TiTaWRu (space group P4mm) was studied in optB88-vdW, where its mean atomic volume equals 16.0 Å³/atom.
Cd1 Hg1 S3 Se1 Zn2 (space group Pm, No. 6) (+1.2% biaxial strain in the (001) plane) was studied in PET-OMAD-S (machine-learned potential), where its mean atomic volume equals 23.0 Å³/atom.
rock-salt SbAl was studied in DFT (PBEsol), where its mean atomic volume equals 23.1 Å³/atom. In experiments on SbAl (F-43m), the volume is 28.86 Å³/atom (diffraction).
Au1 Pd1 Sb1 (space group P2_13, No. 198) was studied in r2SCAN meta-GGA, where its mean atomic volume equals 20.8 Å³/atom.
Within Stillinger-Weber (force field), Hg1 Te1 (space group P4_2/mnm, No. 136) (+0.5% biaxial strain in the (001) plane) is found to have a mean atomic volume of 36.5 Å³/atom. Experimentally, unstrained Hg1 Te1 (F-43m) has a volume of 33.85 Å³/atom (diffraction).
Ba1 O2 Zn1 (space group R-3m, No. 166) was studied in HSE06 hybrid DFT, where its mean atomic volume equals 22.3 Å³/atom. Measurements on Ba1 O2 Zn1 (P3121) find a volume of 17.00 Å³/atom (diffraction).
LaYInZn (space group F-43m) was studied in SCAN+rVV10, where its mean atomic volume equals 26.5 Å³/atom.
ScPt6Al (space group P4/mmm) was studied in HSE06 hybrid DFT, where its mean atomic volume equals 15.1 Å³/atom.
Mg2 N2 Ni1 (space group C2/m, No. 12) was studied in vdW-DF-cx (remark: doubtful: it relaxed to a cell whose proportions differ from the given one's by over 8%), where its mean atomic volume equals 11.9 Å³/atom.
Ra1 Se3 Sr2 (space group P-3m1, No. 164) (+2% biaxial strain in the (11-20) plane) was studied in vdW-DF2, where its mean atomic volume equals 37.0 Å³/atom.
Within HSE06+D3, I3 Sc1 (space group R-3, No. 148) (-3% biaxial strain in the (0001) plane) is found to have a mean atomic volume of 38.1 Å³/atom.
Within DFT (PBEsol), Ag1 Au1 S2 (space group C2/m, No. 12) is found to have a mean atomic volume of 19.6 Å³/atom.